DFT results

With DFT-r2SCAN, we obtain for trigonal Mn2Co3Ge (P-3m1) a density of electronic states g(E) within roughly 0.2 eV on either side of the Fermi level of 0.381 states/eV per atom, a spin polarization near the Fermi level of 70.45 % and a highest spin magnetic moment among all atomic sites of 3.188 μB.

With DFT-PBEsol, we obtain for orthorhombic Cr2Ir3Pt3 (Fmmm) (at the lattice parameters of Cr2Co3Ir3) a density of electronic states g(E) within roughly 0.2 eV on either side of the Fermi level of 0.774 states/eV per atom, a spin polarization near the Fermi level of 43.06 % and a highest spin magnetic moment among all atomic sites of 1.774 μB.

With LDA (VWN), we obtain for cubic CrMn2Ni (Fm-3m) (remark: doubtful) a density of electronic states g(E) within roughly 0.2 eV on either side of the Fermi level of 1.278 states/eV per atom, an average Fermi velocity of 2.006 10⁵ m/s, a spin polarization near the Fermi level of -32.61 % and a highest spin magnetic moment among all atomic sites of 2.724 μB.

With DFT-PBEsol, we obtain for tetragonal CrCo6Sn (P4/mmm) (remark: doubtful) a density of electronic states g(E) within roughly 0.2 eV on either side of the Fermi level of 1.212 states/eV per atom, a spin polarization near the Fermi level of -62.02 % and a highest spin magnetic moment among all atomic sites of 1.258 μB.

With DFT-PBEsol, we obtain for tetragonal Fe4Ni (I4/m) (remark: doubtful: the average over energy may be far from the value at the Fermi level itself, and can even change the other way) a density of electronic states g(E) within roughly 0.2 eV on either side of the Fermi level of 1.029 states/eV per atom.

With vdW-DF2, we obtain for Zn6NAsBi2 (Fm-3m) a density of electronic states g(E) within roughly 0.2 eV on either side of the Fermi level of 0.680 states/eV per atom.

Calculations on tetragonal Ru3CoNiGa5 (P4mm) (at 8 GPa) with DFT-HSE06 yield a density of electronic states g(E) within roughly 0.2 eV on either side of the Fermi level of 0.287 states/eV per atom.

As measured, unstrained Fe3Ge (Pm-3m) has an ordered moment of 2.2 μB (for Fe, magnetization and Mossbauer spectroscopy). With PBEsol+SOC, we obtain for L12 Fe3Ge (uniaxial strain ∥ [001]: -2%) a density of electronic states g(E) within roughly 0.2 eV on either side of the Fermi level of 0.776 states/eV per atom, a highest spin magnetic moment among all atomic sites of 2.177 μB and a maximum absolute site-resolved orbital moment m_orb of 0.056 μB.